YAgSb2 (P4/nmm) by DFT-PBEsol => density 7.785 g/cm³, mean distance to the nearest neighbour 2.963 Å, lattice constant a 4.272 Å, lattice constant c 10.29 Å, mean distance from the Y site to its 12 nearest neighbours 3.273 Å; vs measured: a = 4.276, c = 10.48 Å (polycrystal, quoted from Sologub et al.)
LaMgBN (P4/nmm) by DFT-PBEsol => density 5.066 g/cm³, mean distance to the nearest neighbour 1.956 Å, lattice constant a 3.826 Å, lattice constant c 8.423 Å, mean distance from the Mg site to its 4 nearest neighbours 2.506 Å
Ni2AgGe (Fm-3m) by DFT-PBEsol => density 9.720 g/cm³, mean distance to the nearest neighbour 2.547 Å, lattice constant a 5.882 Å, mean distance from the Ge site to its 8 nearest neighbours 2.547 Å
TiTaWAl5 (P4/mmm) by DFT (r2SCAN) => density 7.218 g/cm³, mean distance to the nearest neighbour 2.765 Å, lattice constant a 3.910 Å, lattice constant c 8.241 Å, mean distance from the W site to its 12 nearest neighbours 2.813 Å
rocksalt magnesium sulfide (Fm-3m), (001) biaxial strain, ε = +2% by DFT-PBEsol => density 2.619 g/cm³, mean distance to the nearest neighbour 2.562 Å, shortest distance from Mg to its first shell of neighbours 2.562 Å, longest distance from Mg to its first shell of neighbours 2.641 Å, strain normal to the (001) plane -1.036 %; vs measured: unstrained MgS (cubic, Fm-3m): density 2.68 g/cm³ (298 K)
K2HCl (P4/mmm) by DFT-PBEsol => density 1.736 g/cm³, mean distance to the nearest neighbour 3.015 Å, mean distance from Cl to its 6 nearest neighbours 3.015 Å, mean distance from H to its 6 nearest neighbours 3.015 Å
Ti3NbC4 (Pm-3m) by DFT-PBEsol => density 5.785 g/cm³, mean distance to the nearest neighbour 2.169 Å, lattice constant a 4.339 Å, mean distance from Ti to its 6 nearest neighbours 2.169 Å, mean distance from Nb to its 6 nearest neighbours 2.169 Å
B1 sodium bromide by DFT-PBEsol => density 3.277 g/cm³, mean distance to the nearest neighbour 2.965 Å, lattice constant a 5.930 Å, mean distance from the Br site to its 6 nearest neighbours 2.965 Å; vs measured: density 3.2 g/cm³ (NaCl structure), a = 5.96 Å (rock-salt (B1), 298 K)
TaNb (Pm-3m) by DFT-PBEsol => density 12.94 g/cm³, mean distance to the nearest neighbour 2.837 Å, mean distance from Nb to its 8 nearest neighbours 2.837 Å, mean distance from Ta to its 8 nearest neighbours 2.837 Å
TiSiO4 (titanium orthosilicate) (I-4m2) by DFT (r2SCAN) (remark: doubtful: the cell's symmetry or starting geometry may have kept it from a lower structure) => density 1.887 g/cm³, lattice constant a 5.584 Å, lattice constant c 7.899 Å
TiRuAgGa (I-4m2) by DFT-PBEsol => density 9.190 g/cm³, mean distance to the nearest neighbour 2.656 Å, lattice constant a 3.757 Å, lattice constant c 8.362 Å, mean distance from the Ga site to its 12 nearest neighbours 2.759 Å
B2 RhAl (Pm-3m) by DFT-PBEsol => density 8.215 g/cm³, mean distance to the nearest neighbour 2.574 Å, lattice constant a 2.972 Å, mean distance from Rh to its 8 nearest neighbours 2.574 Å; vs measured: density 8.1 g/cm³ (X-ray), a = 2.981 Å (B2)
CrB-type tantalum monoboride by DFT-PBEsol => density 14.34 g/cm³, mean distance to the nearest neighbour 2.135 Å, lattice constant a 3.266 Å, lattice constant b 8.647 Å, lattice constant c 3.145 Å, mean distance from the Ta site to its 7 nearest neighbours 2.416 Å; vs measured: density 14.2 g/cm³ (orthorhombic, 298 K), a = 3.279, b = 8.67, c = 3.155 Å (polycrystal, X-ray diffraction, on the paper's own axes)
SnCN2 (R-3m) by DFT (r2SCAN) => density 4.064 g/cm³, mean distance to the nearest neighbour 1.568 Å, lattice constant a 3.857 Å, lattice constant c 15.11 Å, mean distance from the Sn site to its 6 nearest neighbours 2.570 Å
B2 cobalt aluminide, +2% [001] uniaxial strain by DFT-PBEsol => density 6.297 g/cm³, mean distance to the nearest neighbour 2.451 Å, shortest distance from Co to its first shell of neighbours 2.451 Å, longest distance from Co to its first shell of neighbours 2.451 Å, mean transverse strain -0.612 %; vs measured: unstrained CoAl (cubic, Pm-3m): density 6.04 g/cm³ (theoretical density)
AuCu3-type ScPd3 by DFT-PBEsol => density 9.856 g/cm³, mean distance to the nearest neighbour 2.789 Å, lattice constant a 3.944 Å, mean distance from the Pd site to its 12 nearest neighbours 2.789 Å; vs measured: a = 3.958 Å (diffraction)
K4BeAs2 (R-3m) by DFT-PBEsol => density 2.228 g/cm³, mean distance to the nearest neighbour 2.800 Å, lattice constant a 5.623 Å, lattice constant c 25.74 Å, mean distance from the As site to its first shell of neighbours 2.077 Å; vs measured: a = 5.681, c = 25.8 Å (structure determination)
cubic boron arsenide, (001) biaxial strain, ε = -1.5% by DFT-PBEsol => density 5.350 g/cm³, mean distance to the nearest neighbour 2.052 Å, shortest distance from As to its first shell of neighbours 2.052 Å, longest distance from As to its first shell of neighbours 2.052 Å, strain normal to the (001) plane 0.789 %; vs measured: unstrained BAs (F-43m): density 5.22 g/cm³
zincblende silver bromide by DFT (r2SCAN) => density 5.130 g/cm³, mean distance to the nearest neighbour 2.703 Å, lattice constant a 6.241 Å, mean distance from the Ag site to its 4 nearest neighbours 2.703 Å; vs measured: AgBr (Fm-3m): density 6.48 g/cm³ (298 K)
NaInO2 (sodium indate) (R-3m) by DFT-PBEsol => density 4.642 g/cm³, mean distance to the nearest neighbour 2.137 Å, lattice constant a 3.303 Å, lattice constant c 19.29 Å, mean distance from the Na site to its 2 nearest neighbours 2.115 Å
TiNb2 (P-3m1) by DFT-PBEsol => density 7.544 g/cm³, mean distance to the nearest neighbour 2.777 Å, lattice constant a 4.585 Å, lattice constant c 2.826 Å, mean distance from the Nb site to its 8 nearest neighbours 2.804 Å
GaBSb2 (P-4m2) by DFT-PBEsol => density 5.888 g/cm³, mean distance to the nearest neighbour 2.405 Å, lattice constant a 3.975 Å, lattice constant c 5.784 Å, mean distance from the B site to its 4 nearest neighbours 2.346 Å
hcp Cd (P63/mmc) by DFT-PBEsol => density 8.933 g/cm³, mean distance to the nearest neighbour 2.969 Å, lattice constant a 2.969 Å, lattice constant c 5.474 Å, mean distance from the Cd site to its 12 nearest neighbours 3.099 Å; vs measured: density 8.65 g/cm³ (hexagonal, 298 K), a = 2.979, c = 5.616 Å (hcp, polycrystal, 298 K, powder x-ray diffraction)
gamma′-TaCo3, +2% [001] uniaxial strain by DFT-PBEsol => density 12.75 g/cm³, mean distance to the nearest neighbour 2.522 Å, shortest distance from Ta to its first shell of neighbours 2.522 Å, longest distance from Ta to its first shell of neighbours 2.556 Å, mean transverse strain -0.628 %; vs measured: unstrained TaCo3 (α, Cu3Au type, Pm-3m): density 12.25 g/cm³ (X-ray density, metastable phase, X-ray diffraction)
perovskite KTO, (001) biaxial strain, ε = -2% by DFT (r2SCAN) => density 7.209 g/cm³, mean distance to the nearest neighbour 2.131 Å, shortest distance from O to its first shell of neighbours 1.958 Å, longest distance from O to its first shell of neighbours 2.013 Å, strain normal to the (001) plane 0.761 %; vs measured: unstrained KTaO3 (cubic perovskite, Pm-3m): density 7.022 g/cm³ (calculated from crystal structure)
HfSiC2 (P-4m2) by DFT-PBEsol => density 7.401 g/cm³, mean distance to the nearest neighbour 1.989 Å, lattice constant a 3.287 Å, lattice constant c 4.790 Å, mean distance from the Hf site to its 4 nearest neighbours 2.134 Å
TaVW2 (P4/mmm) by DFT-PBEsol => density 16.14 g/cm³, mean distance to the nearest neighbour 2.716 Å, lattice constant a 4.429 Å, lattice constant c 3.144 Å, mean distance from the V site to its 8 nearest neighbours 2.716 Å
KNa3Cl4 (Pm-3m) by DFT-PBEsol => density 2.115 g/cm³, mean distance to the nearest neighbour 2.905 Å, lattice constant a 5.810 Å, mean distance from Na to its 6 nearest neighbours 2.905 Å, mean distance from K to its 6 nearest neighbours 2.905 Å
NiCuAl2 (P4/mmm) by DFT-PBEsol => density 5.970 g/cm³, mean distance to the nearest neighbour 2.497 Å, lattice constant a 2.889 Å, lattice constant c 5.873 Å, mean distance from the Ni site to its 14 nearest neighbours 2.661 Å
SrPb3Se4 (Pm-3m) by DFT-PBEsol => density 7.397 g/cm³, mean distance to the nearest neighbour 3.064 Å, lattice constant a 6.128 Å, mean distance from Sr to its 6 nearest neighbours 3.064 Å, mean distance from Pb to its 6 nearest neighbours 3.064 Å
D019 MoRh3 by DFT-PBEsol => density 12.18 g/cm³, mean distance to the nearest neighbour 2.668 Å, lattice constant a 5.431 Å, lattice constant c 4.318 Å, mean distance from the Rh site to its 12 nearest neighbours 2.692 Å; vs measured: a = 5.456, c = 4.35 Å (ε, MgCd3 type)
Rh3Pt (Pm-3m) by DFT-PBEsol => density 15.09 g/cm³, mean distance to the nearest neighbour 2.696 Å, lattice constant a 3.813 Å, mean distance from Pt to its 12 nearest neighbours 2.696 Å, mean distance from Rh to its 12 nearest neighbours 2.696 Å